When BiScO₄ (Cmmm, No. 65) (at 6 GPa) is calculated with r²SCAN, the atomic volume is 12.5 Å³/atom.

Measurements on Sc2Te3 (Fddd) at ambient pressure find a volume of 29.41 Å³/atom (298 K, diffraction). We ran PBEsol on Sc2Te3 (Fddd) (at 0.5 GPa) and found that its atomic volume is 28.2 Å³/atom.

When Al₅RhZr (P4/mmm, No. 123) is calculated with SevenNet-l3i5 (machine-learned potential), the atomic volume is 17.4 Å³/atom.

When Ir₂FeMo (P4/mmm, No. 123) is calculated with PBEsol, the atomic volume is 13.3 Å³/atom.

When CoNiAl6 (R3m) is calculated with SevenNet-0 (machine-learned potential), the atomic volume is 14.8 Å³/atom.

When AlGa₃N₃Sb (Pm, No. 6) is calculated with PET-MAD-S 1.6 (machine-learned potential), the atomic volume is 15.7 Å³/atom.

When In₆S₂Te₇ (C2/m, No. 12) is calculated with PBEsol, the atomic volume is 28.2 Å³/atom.

We ran SevenNet-l3i5 (machine-learned potential) on AlGaZnSe₃Te (P1, No. 1) and found that its atomic volume is 26.8 Å³/atom.

When Cu₂SiSe₃ (Cc, No. 9) is calculated with PBEsol, the atomic volume is 20.3 Å³/atom.

We ran GFN1-xTB (tight binding) on Al₂In₂BP₅ (Cm, No. 8) and found that its atomic volume is 21.1 Å³/atom.

When ordered SnS₀.₂₅Se₁.₅Te₀.₂₅ (P3m1, No. 156) (uniaxially strained by +1.5% along [112̄0]) is calculated with r2SCAN+D3(BJ), the atomic volume is 26.7 Å³/atom.

We ran MACE-MPA-0 (machine-learned potential) on ordered ZnSe₀.₅S₀.₅ (P4̄m2, No. 115) and found that its atomic volume is 21.9 Å³/atom.

When ordered Mg₀.₅Zn₀.₅S₀.₇₅Te₀.₂₅ (R3m, No. 160) is calculated with r²SCAN, the atomic volume is 23.4 Å³/atom.

We ran r²SCAN on In2Ga5As5Sb2 (R3m) and found that its atomic volume is 26.1 Å³/atom.

We ran PBEsol on ordered In₀.₄Al₀.₆P₀.₂As₀.₈ (Imm2, No. 44) ((001) biaxial strain, ε = +2%) and found that its atomic volume is 24.8 Å³/atom.

We ran r²SCAN on ordered GaTe₀.₅S₀.₅ (P4/mmm, No. 123) (at 3 GPa) and found that its atomic volume is 20.8 Å³/atom.

When CdZnS2 (P-4m2) (-0.8% biaxial strain in the (110) plane) is calculated with PBEsol, the atomic volume is 21.8 Å³/atom.

We ran PET-OMat-S (machine-learned potential) on LiVPO (Pmma) (remark: doubtful: it relaxed to a cell whose proportions differ from the given one's by over 8%) and found that its atomic volume is 14.2 Å³/atom.

We ran PBEsol on Hf4Te3Se5 (Pm) and found that its atomic volume is 26.2 Å³/atom.

Experiment gives C42H28 (P-1) a volume of 9.95 Å³/atom (123 K, diffraction). We ran r2SCAN+rVV10 on triclinic rubrene (C₄₂H₂₈) and found that its atomic volume is 9.3 Å³/atom.

Measurements on C14H10N4O4 (P-1) at ambient pressure find a volume of 10.53 Å³/atom (298 K, diffraction). We ran HSE06+D3 on C₁₄H₁₀N₄O₄ (P1̄, No. 2) (at 2 GPa) and found that its atomic volume is 9.3 Å³/atom.

In the lab, C6H16CoN10O8 (P-1) shows a volume of 8.76 Å³/atom (193 K, diffraction). We ran PET-OMat-S+D3(BJ) (machine-learned potential) on C₆H₁₆CoN₁₀O₈ (P1̄, No. 2) and found that its atomic volume is 8.7 Å³/atom.

We ran HSE06 on V₂TiSrO₈ (P3̄m1, No. 164) (initial space group P3̄) and found that its atomic volume is 14.6 Å³/atom.

We ran PBEsol on ordered ZnSn₂Se₂.₅Te₀.₅ (P3m1, No. 156) and found that its atomic volume is 24.2 Å³/atom.

We ran LDA on CS2 (P42/mnm) (at 2 GPa) and found that its atomic volume is 19.8 Å³/atom.

When Ni₃Rh₅ (Cmmm, No. 65) is calculated with r²SCAN, the atomic volume is 12.8 Å³/atom.

When AlMgAg₂Sc₄ (R3̄m, No. 166) (uniaxially strained by +0.75% along [112̄0]) is calculated with r²SCAN, the atomic volume is 20.8 Å³/atom.

We ran r2SCAN+D4 on C₈H₂₆Al₂N₄ (P1̄, No. 2) (at 4.5 GPa) and found that its atomic volume is 6.7 Å³/atom.

We ran LDA on BS (P3̄m1, No. 164) and found that its atomic volume is 13.6 Å³/atom.

When GaSc₄YN₆ (P2/m, No. 10) is calculated with r²SCAN, the atomic volume is 11.7 Å³/atom.

We ran MACE-MPA-0 (machine-learned potential) on GaAlSb2 (Cm) and found that its atomic volume is 24.0 Å³/atom.

When Kr (Fm3̄m, No. 225) (at 8 GPa) is calculated with rVV10, the atomic volume is 28.5 Å³/atom.